crystal, space group, case, method, remark, result, experiment
Cu2NiRu, "Cm, #8", +1% isotropic strain within the (100) plane, GGA-PBE, -, N(E) within ~0.2 eV of EF 1.175 states/eV per atom; average vF 2.078 10⁵ m/s; degree of spin polarisation around EF -25.28 %; largest single-site spin moment (m_max) 0.319 μB; E_strained − E_unstrained 2.542 meV atom⁻¹; average in-plane stress (σxx + σyy)/2 (tensile > 0) 3.350 GPa, -
AsPd5Tl, "P4/mmm, #123", [100] axis strained uniaxially by -1%, GGA-PBEsol, -, N(E) within ~0.2 eV of EF 0.149 states/eV per atom; E_strained − E_unstrained 0.574 meV atom⁻¹; uniaxial normal stress (compression negative) -1.065 GPa, -
NiAuSn8, C222, +3% biaxial strain in the (001) plane, GGA-PBEsol, -, N(E) within ~0.2 eV of EF 0.474 states/eV per atom; average in-plane stress (σxx + σyy)/2 (tensile > 0) 2.943 GPa, -
FeNi, "P-6m2, #187", -, LAK, -, N(E) within ~0.2 eV of EF 0.936 states/eV per atom; average vF 3.196 10⁵ m/s; degree of spin polarisation around EF -73.91 %; largest single-site spin moment (m_max) 2.949 μB, "FeNi (alloy, Fm-3m): ordered moment = 2.6 μB (for Fe, neutron diffuse scattering)"
CrB-type SiSr, "Cmcm, #63", -, LDA (VWN), -, N(E) within ~0.2 eV of EF 0.393 states/eV per atom, -
B4OsRu, "Pmm2, #25", -2% isotropic strain within the (001) plane, GGA-PBEsol, -, N(E) within ~0.2 eV of EF 0.212 states/eV per atom; E_strained − E_unstrained 16.16 meV atom⁻¹; average in-plane stress (σxx + σyy)/2 (tensile > 0) -14.99 GPa, -
MoN3TiV, "P3m1, #156", pressure: 4.5 GPa, GGA-PBE, -, N(E) within ~0.2 eV of EF 0.523 states/eV per atom, -
rutile-type O2Ru, -, +1.2% isotropic strain within the (001) plane, GGA-PBE, -, N(E) within ~0.2 eV of EF 0.617 states/eV per atom, -
ordered Ta0.5Nb0.5C, "R-3m, #166", -, SCAN, -, N(E) within ~0.2 eV of EF 0.323 states/eV per atom; average vF 7.959 10⁵ m/s, -
CaIn2Si2, "P4mm, #99", "under uniaxial strain of +1.5% in the [001] direction, other dimensions fixed", r²SCAN, -, N(E) within ~0.2 eV of EF 0.143 states/eV per atom, -
AlBi2FeO6, "Fm-3m, #225", -, GGA-PBE, doubtful, N(E) within ~0.2 eV of EF 0.430 states/eV per atom; degree of spin polarisation around EF -97.16 %; largest single-site spin moment (m_max) 0.889 μB, -
AlNbRu2, "P4/mmm, #123", [100] axis strained uniaxially by +2.4%, r²SCAN, -, N(E) within ~0.2 eV of EF 0.281 states/eV per atom, -
orthorhombic Cu2GeSe3, Imm2, -0.5% biaxial strain in the (001) plane, LDA, -, N(E) within ~0.2 eV of EF 0.159 states/eV per atom; E_strained − E_unstrained 0.188 meV atom⁻¹; average in-plane stress (σxx + σyy)/2 (tensile > 0) -0.324 GPa, -
CdCo2O3, "P3m1, #156", -, revPBE, not the ground state; doubtful, N(E) within ~0.2 eV of EF 0.591 states/eV per atom; degree of spin polarisation around EF -82.27 %, -
FePt2Ni4, R-3m, -2.4% biaxial strain in the (0001) plane, LDA, -, N(E) within ~0.2 eV of EF 1.430 states/eV per atom; degree of spin polarisation around EF -69.53 %; largest single-site spin moment (m_max) 2.750 μB, -
ordered GaP0.5Sb0.5, "R3m, #160", pressure: 8 GPa, GGA-PBEsol, -, N(E) within ~0.2 eV of EF 0.037 states/eV per atom, -
Al2CoNi, P4/mmm, -, GGA-PBE, -, N(E) within ~0.2 eV of EF 0.573 states/eV per atom, -
NiO, Fm-3m, -2.4% biaxial strain in the (001) plane, GGA-PBE, doubtful, N(E) within ~0.2 eV of EF 0.942 states/eV per atom; average vF 4.089 10⁵ m/s; E_strained − E_unstrained 26.91 meV atom⁻¹; average in-plane stress (σxx + σyy)/2 (tensile > 0) -3.352 GPa, -
GaBNSb, Pmm2, -, RPBE, -, N(E) within ~0.2 eV of EF 0.195 states/eV per atom, -
Zn3SiSe, P3m1, -, GGA-PBEsol, -, N(E) within ~0.2 eV of EF 0.186 states/eV per atom, -
MoAg6, Fm-3m, on the lattice of MoHg6, vdW-DF, -, N(E) within ~0.2 eV of EF 0.438 states/eV per atom; degree of spin polarisation around EF -6.59 %; largest single-site spin moment (m_max) 3.314 μB, -
orthorhombic NiSi, "Pnma, #62", [001] axis strained uniaxially by +1.2%, PW91, -, N(E) within ~0.2 eV of EF 0.303 states/eV per atom; E_strained − E_unstrained 0.679 meV atom⁻¹; uniaxial normal stress (compression negative) 1.308 GPa, -
InMnO3, "R3m, #160", -, GGA-PBE, not the ground state, N(E) within ~0.2 eV of EF 0.155 states/eV per atom; degree of spin polarisation around EF 67.24 %; largest single-site spin moment (m_max) 3.697 μB, "InMnO3 (hexagonal manganite, P63cm): ordered moment = 3.25 μB (for Mn, 1.5 K, neutron powder diffraction)"
MoTiTe4, P-3m1, -, LDA (VWN), -, N(E) within ~0.2 eV of EF 0.498 states/eV per atom, -